Simulation summary

## Sc3InN4 [R-3m], (11-20) surface, 4.8 Å film
DFT (PBEsol) results
surface energy per unit area: 2.76 J/m2

## KCu3S2(100) surface [C2/m, No. 12], 13.2 Å film
BLYP results
VBM depth below vacuum: 2.99 eV

## Pt6SiGe2 [P-6, No. 174]
PET-OMat-S (machine-learned potential) results
modulus of rigidity (Hill average): 21.96 GPa
Hill Young's modulus EH: 63.28 GPa
highest Gamma-point phonon wavenumber of the calculated cell: 349.5 1/cm
Poisson's ratio νH in the Hill approximation: 0.441

## FeB-type YNi(001) surface [Pnma, No. 62], 5.4 Å film
r2SCAN meta-GGA results
N(E) within ~0.2 eV of EF: 0.516 states/eV per atom

## KCdSb(100) surface [P4/nmm, No. 129], 9.6 Å film
r2SCAN meta-GGA results
electron affinity (EA): 2.50 eV

## ordered Hf0.25Zr0.75O2 [Amm2, No. 38], Sc_Zr defect (site 1 of 2), 1 in 6
AM05 results
calculated largest energy gap near the Fermi level: 4.039 eV
calculated HOMO-LUMO gap: 0.000 eV

## WVS2Se2 [P-6m2], Sb substituting for Se, 1 in 8
PBE+D3(BJ) results
N(E) within ~0.4 eV of EF: 0.380 states/eV per atom
spin polarisation in the vicinity of the Fermi level: -3.49 %
maximum site-projected spin moment: 0.523 μ_B

## ordered ZnS0.4Se0.4Te0.2 [I-4m2, No. 119]
DFT (PBE) results
electron effective mass: 0.11 m_0

## ordered Ga0.5Al0.5P(11-20) surface [R3m, No. 160], 5.8 Å film
DFT (PBEsol) results
electron affinity (EA): 5.18 eV

## AuPb2Sn2 [Aea2], (100) surface, 10.4 Å film
DFT (PBE) results
surface energy per unit area: 0.37 J/m2

## LiPd [P-6m2]
PET-OMat-S (machine-learned potential) results
atomic volume: 14.1 Å^3/atom
measured: volume = 13.85 Å³/atom (diffraction)

## Sc4AlN5 [C2/m], (100) surface, 18.2 Å film
DFT (PBE) results
surface energy per unit area: 3.31 J/m2

## Fe4Mn2CoPt [P4/mmm]
DFT (PBE) results
crystallographic density Dx: 9.889 g cm⁻³
average distance from each atom to its closest neighbor: 2.483 Å
lattice parameter a: 5.849 Å
c-axis lattice parameter: 2.882 Å
mean bond length at the Co site for 8-fold coordination: 2.444 Å
mean bond length at the Mn site for 8-fold coordination: 2.522 Å

## Pb3S2Se [I4/mmm, No. 139], I_Se defect, 1 in 5
DFT-LDA results
remark: doubtful: it includes the strain energy of another functional's geometry
substitution energy: 0.43 eV

## Ta2NbSb [Ama2, No. 40]
DFT (PBE) results
atomic volume: 18.6 Å^3/atom

## Zn3GaBN4 [Cc]
DFT (PBEsol) results
atomic volume: 12.3 Å^3/atom

## Ga8Te2SeS5 [P3m1]
PBE+D3(BJ) results
crystallographic density Dx: 4.568 g cm⁻³
average distance from each atom to its closest neighbor: 2.429 Å
lattice parameter a: 3.747 Å
c-axis lattice parameter: 31.46 Å
mean bond length at the Se site for 3-fold coordination: 2.465 Å
mean bond length at the S site for 3-fold coordination: 2.390 Å

## HfNbZr2O8 [Fmm2], neutral Nb-on-Zr antisite, 24-atom cell
DFT (PBE) results
remark: doubtful: the average over energy may be far from the value at the Fermi level itself, and can even change the other way
N(E) within ~0.4 eV of EF: 0.400 states/eV per atom

## ordered Hf0.5Zr0.5O2(010) surface [P21/m, No. 11], 5.4 Å film
DFT (PBEsol) results
surface energy per unit area: 1.79 J/m2

## ordered Sc0.25Ga0.5Al0.25N [P2/m, No. 10]
MACE-MPA-0 (machine-learned potential) results
atomic volume: 9.9 Å^3/atom

## K2PdF6 [Fm-3m]
HSE06@PBE results
calculated Eg: 4.42 eV

## Heusler TiFe2Sn [Fm-3m], Nb substituting for Ti, 12.5% Nb
DFT (PBE) results
N(E) within ~0.4 eV of EF: 0.400 states/eV per atom

## chromium(III) tantalate (CrTaO4) [I41md, No. 109], (110) face, 7.0 Å film
DFT (PBE) results
net spin moment: 0.50 μ_B/atom

## ZrTi3Mo4Si8 [C2]
r2SCAN meta-GGA results
N(E) within ~0.4 eV of EF: 0.553 states/eV per atom

## In3AlGa2N6 [Cm, No. 8]
PET-MAD-S 1.6+D3(BJ) (machine-learned potential) results
atomic volume: 13.1 Å^3/atom

## glaserite-type K3NaSe2O8 [P-3m1]
DFT-LDA results
calculated largest energy gap near the Fermi level: 3.794 eV
calculated HOMO-LUMO gap: 3.794 eV

## aluminium (Al) [Fm-3m, No. 225], (111) face, 9.3 Å film
r2SCAN meta-GGA results
N(E) within ~0.2 eV of EF: 0.456 states/eV per atom

## zinc-blende gallium(III) antimonide(110) surface [F-43m, No. 216], 10.8 Å film
DFT (PBE) results
calculated Eg: 0.56 eV
measured: bulk GaSb (zincblende, F-43m): band gap = 0.81 eV (4 K)

## KInS2 [I-42d, No. 122]
DFT (PBEsol) results
remark: without LO-TO splitting
top zone-centre optical mode: 339 1/cm

## lautite (CuAsS) [Pnma], Ge substituting for As, 1 in 8
rev-vdW-DF2 results
N(E) within ~0.4 eV of EF: 0.191 states/eV per atom

## Ge5STe4 [Cm], (010) surface, 4.1 Å film
DFT (PBEsol) results
electron affinity (EA): 4.05 eV

## GaAlNAs [P3m1], neutral Ga-on-Al antisite, 36-atom cell, from the pure elements
DFT (PBEsol) results
E_f: 0.61 eV